Computed values

Q: What does DFT-PBEsol give for MnPdF4 in Cmmm?
A: The formation enthalpy is -1.70 eV per atom.

Q: What does DFT-PBEsol give for monoclinic FeCrB8 in P2/m, no. 10 (+3% strain along [100], no Poisson relaxation)?
A: The average nearest-neighbour interatomic distance is 1.779 angstrom, the smallest first-neighbour distance of chromium is 2.036 angstrom and the longest Cr bond length in the first coordination shell is 2.268 angstrom.

Task: estimate the PBE+D3(BJ) result for trigonal ordered In0.75Ga0.25Se0.75S0.25 in P3m1, no. 156 (+1% biaxial strain parallel to (0001), zero out-of-plane strain).
Answer: calculated minimum direct band gap 0.251 eV

Q: What does DFT-PBE give for orthorhombic HfSnO4 in Cmmm, no. 65 (remark: without LO-TO splitting)?
A: The highest optical phonon frequency at Γ is 738 cm-1.

Task: estimate the DFT-PBE result for orthorhombic Zn2NiLa in Cmmm, no. 65 (uniaxial [010] strain of +3.6%).
Answer: mean density of states in a window of roughly ±0.2 eV centred on EF 0.616 states/eV per atom

Task: estimate the hybrid DFT (HSE06) result for monoclinic FeLiS2 in C2/m, no. 12 (remark: not the ground state).
Answer: magnetic moment per atom 0.00 Bohr magnetons per atom

Q: What does DFT-PBEsol give for orthorhombic SnCuAg2 in Pmn21, no. 31 (at 20 GPa)?
A: The mean density of states in a window of roughly ±0.2 eV centred on EF is 0.220 states/eV per atom.

Task: estimate the DFT-PBEsol result for rhombohedral CrTaC2 in R-3m, no. 166.
Answer: calculated VBM–CBM gap 0.00 eV

Q: What does vdW-DF2 give for rhombohedral SnSi6Ge7 in R3, no. 146 (remark: doubtful)?
A: The electron band mass is 0.15 m₀.

Task: estimate the DFT-PBE result for Pd2B in I4/mcm.
Answer: mean density of states in a window of roughly ±0.2 eV centred on EF 0.392 states/eV per atom

Q: What does GFN1-xTB (tight binding) give for orthorhombic VW3S8 in Pmm2, no. 25 (remark: without LO-TO splitting)?
A: The highest optical phonon frequency at Γ is 451 cm-1.

Q: What does DFT-PBEsol give for orthorhombic MoTiB3 in Cmcm, no. 63?
A: The a-axis length is 3.186 angstrom, the cell length b is 18.96 angstrom, the cell parameter along the c axis is 3.046 angstrom, the calculated density is 6.361 g/cm3 and the average nearest-neighbour interatomic distance is 1.996 angstrom.

Q: What does vdW-DF-C09 give for β-AuTi3?
A: The lowest Γ-point phonon frequency excluding acoustic modes (imaginary reported as negative) is 104.6 cm-1.

Task: estimate the MACE-MPA-0 (machine-learned potential) result for orthorhombic InBAsSb in Pmm2, no. 25.
Answer: lowest Γ-point phonon frequency excluding acoustic modes (imaginary reported as negative) 60.54 cm-1

Task: estimate the DFT-PBEsol result for orthorhombic GeMoCSn in Pmm2, no. 25.
Answer: formation enthalpy 0.65 eV per atom

Q: What does MACE-MPA-0 (machine-learned potential) give for monoclinic SnHfS2Se2 in Pm, no. 6 (remark: doubtful: it includes the strain energy of another functional's geometry)?
A: The formation enthalpy is -0.86 eV per atom.

Task: estimate the DFT-PBEsol result for tetragonal CdSrO2 in P4/mmm, no. 123.
Answer: V/N 14.9 Å³ per atom

Q: What does DFT-PBEsol give for monoclinic TiLa2CaO6 in P21/c, no. 14 (uniaxial [010] strain of +1.5%)?
A: The elastic strain energy is 1.280 meV atom⁻¹ and the σ (uniaxial, tension positive) is 2.213 GPa.

Task: estimate the MACE-MPA-0 (machine-learned potential) result for Hg2SSe in P4/mmm (remark: doubtful: it includes the strain energy of another functional's geometry).
Answer: formation enthalpy -0.01 eV per atom

Q: What does DFT (r2SCAN) give for trigonal Ga2NP in P3m1, no. 156 (uniaxial [0001] strain of +1.2%)?
A: The mean density of states in a window of roughly ±0.2 eV centred on EF is 0.068 states/eV per atom, the elastic strain energy is 1.791 meV atom⁻¹ and the σ (uniaxial, tension positive) is 3.002 GPa.

Task: estimate the DFT-PBEsol result for monoclinic Ni7IrSi8 in Cm, no. 8 (at 6 GPa).
Answer: a-axis length 10.28 angstrom, cell length b 6.604 angstrom, cell parameter along the c axis 5.589 angstrom, calculated density 7.247 g/cm3, average nearest-neighbour interatomic distance 2.268 angstrom and smallest first-neighbour distance of silicon 2.228 angstrom

Q: What does DFT-PBEsol give for monoclinic Ag8YRb in C2/m, no. 12 (remark: doubtful: it includes the strain energy of another functional's geometry)?
A: The formation enthalpy is 0.09 eV per atom.

Task: estimate the DFT-PBEsol result for cubic AlF3 in Pm-3m, no. 221.
Answer: a-axis length 3.608 angstrom, calculated density 2.969 g/cm3, average nearest-neighbour interatomic distance 1.804 angstrom, smallest first-neighbour distance of aluminum 1.804 angstrom and longest Al bond length in the first coordination shell 1.804 angstrom
Experimentally, AlF3 (R-3c) has a density of 3.07 g/cm³ (288 to 298 K).

Q: What does DFT-PBE give for Sc2FeIr5B2 in P4/mbm?
A: The V/N is 13.5 Å³ per atom.
In experiments on Sc2FeIr5B2 (P4/mbm), the volume is 13.30 Å³/atom (diffraction).